Formula; Space group; System; measured; Functional; Remark; Calculated VBM–CBM gap [eV]
ordered Ge0.75Si0.25; Pmma, #51; +3% (010) biaxial strain; -; rSCAN; -; 0.00
Nb4Ta3; I4/mmm, #139; -; -; HISS+SOC; -; 0.00
ordered Cs1.5Rb0.5AuAs; Pm, #6; lattice fixed to that of Cs3RbAu2Sb2; -; PBEsol+D3(BJ); doubtful: it relaxed to a cell whose proportions differ from the given one's by over 8%; 0.87
Pd4Ag4Ge; I4/mmm, #139; lattice fixed to that of Cu4Ag4Ge; -; HISS; -; 0.00
SnPdRhHf; F-43m, #216; -; -; HSE06; -; 0.00
AlIn5P4Sb2; P3m1, #156; -; -; GAM; -; 0.00
BaLaCd2Zn2; P-3m1; -; -; mBEEF; -; 0.00
Ni2AuGa; P4/mmm; -; -; PBEsol+DMFT; -; 0.00
YInNa2I6; R3, #146; lattice fixed to that of Na2InBiI6; -; DD-PBE0; -; 4.17
Ga2YLaSi2; P-3m1, #164; -; -; WC; -; 0.00
CdPt2Sc; I-4m2, #119; lattice fixed to that of ScPt2In; -; r²SCAN; -; 0.00
PdNa2H4; I4/mmm, #139; -; -; HSE12s; -; 3.61
Cd4STe3; Pmm2; -; -; HISS+SOC; -; 1.43
ZnCuAuTa; F-43m, #216; -; -; HSE06; -; 0.00
Sb4O2S2TeSe; Cm, #8; -1% uniaxial deformation along [010]; -; GW (G₀W₀@r²SCAN); -; 1.19
ordered Ga0.25Al0.75N; P3m1, #156; -; Ga0.25Al0.75N (alloy, wurtzite, P63mc): band gap = 5.25 eV (film, 300 K, deep-UV photoluminescence); evGW0@PBEsol; -; 5.10
Ru3Ta2Sc; P4/mmm, #123; -; -; HISS; -; 0.00
GeBi4STe6; P-3m1, #164; -; -; HISS+SOC; doubtful: the gap is so narrow that the bands may be crossed or inverted; 0.06
B3 magnesium oxide; -; -; MgO (phase not stated): band gap = 7.8 eV (bulk value, approximate); HSE06@PBE; -; 5.22
MgCsSbBr6; P312, #149; at a pressure of 6 GPa; -; HISS; -; 3.36
Ga4InAs2N2Sb; Cm, #8; -; -; LDA; -; 0.00
Pt4Pd4Zr; Cm, #8; -; -; HSE03; -; 0.00
ordered Cd0.25Zn0.75Se0.5S0.25Te0.25; Cm, #8; -; -; r²SCANh; -; 1.31
Nb2MoZn; P4/mmm; -2.25% uniaxial strain along [110]; -; r²SCAN; -; 0.00
BiCaO3; R3, #146; at a pressure of 5 GPa; -; r²SCAN+D3(BJ)-ATM; -; 2.44
In6Cu3Hf2La; C2/m, #12; -; -; GGA-PBEsol; -; 0.00
ordered CaCuAs0.5Sb0.5; P-6m2, #187; -1.2% (10-10) biaxial strain; -; HSE06; doubtful; 0.25
Pb2BaF6; Immm, #71; -; -; r²SCAN+rVV10; -; 4.83
fluorine; P21/c, #14; -; -; HSE06+D3(BJ); -; 6.66
CuZr2As4; P-4m2, #115; (001)-plane biaxial strain: +1.5%, cell clamped out of plane; -; HISS; -; 0.00
ordered CsK0.5Rb0.5AuP; Pm, #6; -; -; TPSS; -; 0.88
dinickel germanide; P63/mmc, #194; (11-20)-plane biaxial strain: +1%, cell clamped out of plane; -; vdW-DF3-opt1; -; 0.00